1. InGaSe2 (P3m1), +1.5% biaxial strain in the (0001) plane, other dimensions held: GLLB-SC calculated energy gap 0.90 eV
2. niobium diselenide (P63/mmc, hexagonal), at 3 GPa: GFN1-xTB (tight binding) average DOS within approximately ±0.2 eV of the Fermi level 1.360 states/eV per atom
3. W2MoTe6 (P3m1, trigonal): r2SCAN+rVV10 cell volume per atom 25.9 Å3/atom
4. zinc selenite (Pbca, orthorhombic), +1.5% uniaxial strain along [100]: PBEsol ΔE vs. the undeformed cell 0.522 meV per atom, uniaxial normal stress (compression negative) 1.035 GPa
5. Ti2TaNi2PdGe3 (Amm2, orthorhombic), +1.5% biaxial strain in the (001) plane: PBEsol unit-cell parameter a 3.764 angstrom, unit-cell parameter b 10.89 angstrom, lattice constant c 6.342 angstrom, density 9.176 g/cc, mean NN distance 2.467 angstrom, minimum distance from Ta to its nearest neighbors 2.569 angstrom
6. tetragonal SrTiO3 (I4/mcm), -3% biaxial strain in the (001) plane: GLLB-SC average electron effective mass 0.86 m_0; vs observed: unstrained SrTiO3 (I4/mcm): electron mass = 1.5 m_e (single crystal, quantum oscillations)
7. Ba2ZrTiO6 (P4/mmm, tetragonal): LDA average electron effective mass 0.59 m_0
8. Sn3GeSi2N8 (Pm, monoclinic), -0.8% biaxial strain in the (010) plane: SevenNet-0 (machine-learned potential) cell volume per atom 14.0 Å3/atom